According to LAK, orthorhombic NbFePb2O6 (Pmm2) (antiferromagnetic order between adjacent (001) planes) has a largest local spin magnetic moment μ_spin of 4.115 Bohr magnetons. As measured, PbFe0.5Nb0.5O3 (alloy, rhombohedral perovskite, R3) has an ordered moment of 0.8 μB (polycrystal, for Fe, 77 K, neutron diffraction).
According to r2SCAN meta-GGA, corundum-type divanadium trioxide (R-3c) has a largest local spin magnetic moment μ_spin of 1.883 Bohr magnetons. Experimentally, V2O3 (R-3c) has an ordered moment of 1.2 μB (for V).
According to DFT (PBEsol), Mn2Fe2CoNi3 (P4mm) (at 20 GPa) has a largest local spin magnetic moment μ_spin of 2.080 Bohr magnetons.
At the r2SCAN meta-GGA level, orthorhombic Mn4KSbO7 (Cmc2_1) shows a largest local spin magnetic moment μ_spin of 4.420 Bohr magnetons.
According to DFT (PBE), rhombohedral manganous sulfide (MnS) (R-3m) has a largest local spin magnetic moment μ_spin of 4.458 Bohr magnetons. As measured, MnS (α, Fm-3m) has an ordered moment of 5 μB (for Mn, 4.2 K).
At the PBE+U level, orthorhombic VPbKO4 (Pnma) shows a largest local spin magnetic moment μ_spin of 0.000 Bohr magnetons.
At the PBE+U level, monoclinic CoMn6LaO12 (C2/m) shows a largest local spin magnetic moment μ_spin of 4.030 Bohr magnetons.
According to DFT (PBE), Li3FeF6 (R-3) has a largest local spin magnetic moment μ_spin of 4.162 Bohr magnetons.
At the r2SCAN meta-GGA level, tetragonal CuAgCeGe2 (I-4m2) (+1% (001) biaxial strain) shows a largest local spin magnetic moment μ_spin of 0.915 Bohr magnetons.
According to PBE+U, BaSr2Cr6O12 (P-6) has a largest local spin magnetic moment μ_spin of 2.990 Bohr magnetons.
At the DFT (PBE) level, orthorhombic Cr4FeMgO8 (Imm2) (uniaxial strain ∥ [100]: -0.75%) shows a largest local spin magnetic moment μ_spin of 3.425 Bohr magnetons, an E(ε) − E(0) of 0.436 meV/atom and a uniaxial stress σ (positive in tension) of -1.490 GPa.
According to HSE06 hybrid DFT, hexagonal gadolinium sesquioxide (P-3m1) ((0001) plane strained biaxially by +2%, remaining dimensions unchanged) has a largest local spin magnetic moment μ_spin of 6.847 Bohr magnetons.
At the r2SCAN meta-GGA level, Fe2Mo2O7 (Fdd2) shows a largest local spin magnetic moment μ_spin of 3.620 Bohr magnetons.
According to DFT (PBEsol), trigonal Mn2HgCdS4 (P3m1) (same cell size and shape as CdHgZn2S4) has a largest local spin magnetic moment μ_spin of 4.050 Bohr magnetons.
At the DFT (PBE) level, perovskite rubidium trifluoromanganate (Pm-3m) (+1.6% (001) biaxial strain) shows a largest local spin magnetic moment μ_spin of 4.414 Bohr magnetons, an E(ε) − E(0) of 1.954 meV/atom and an average in-plane normal stress (+ tensile, − compressive) of 1.610 GPa.
At the DFT (PBEsol) level, tetragonal MnHfSr2O6 (P4/mmm) (same cell size and shape as Sr2TiMnO6) shows a largest local spin magnetic moment μ_spin of 2.584 Bohr magnetons.
At the DFT-LDA level, Mn2SeTe (P-6m2) (+1% biaxial strain in the (11-20) plane) shows a largest local spin magnetic moment μ_spin of 4.179 Bohr magnetons, an E(ε) − E(0) of 1.363 meV/atom and an average in-plane normal stress (+ tensile, − compressive) of 1.177 GPa.
At the DFT (PBE) level, Sr3CoC7 (Cmcm) shows a largest local spin magnetic moment μ_spin of 1.190 Bohr magnetons.
According to DFT (PBEsol), MnZnHf2O6 (R3) has a largest local spin magnetic moment μ_spin of 4.342 Bohr magnetons.
At the WC level, a 2D form of CrAgP2Se6 shows a largest local spin magnetic moment μ_spin of 2.744 Bohr magnetons.
At the r2SCAN meta-GGA level, monoclinic MnNa2C2O6 (P2_1/c) shows a largest local spin magnetic moment μ_spin of 4.560 Bohr magnetons.
According to DFT (PBE), rhombohedral NdNaS2 (R-3m) ((0001) plane strained biaxially by +1%, remaining dimensions unchanged) has a largest local spin magnetic moment μ_spin of 3.023 Bohr magnetons, an E(ε) − E(0) of 1.733 meV/atom and an average in-plane normal stress (+ tensile, − compressive) of 1.112 GPa.
According to r2SCAN+rVV10, double perovskite WCoBa2O6 (-1.5% (001) biaxial strain) has a largest local spin magnetic moment μ_spin of 2.678 Bohr magnetons. Experiment gives WCoBa2O6 (Fm-3m) an ordered moment of 2 μB (for Co, at 2 K, by neutron diffraction, on a powder).
According to DFT (PBEsol), tetragonal FeTiLa2O6 (P4/mmm) (pressure: 5 GPa) (remark: doubtful) has a largest local spin magnetic moment μ_spin of 1.323 Bohr magnetons.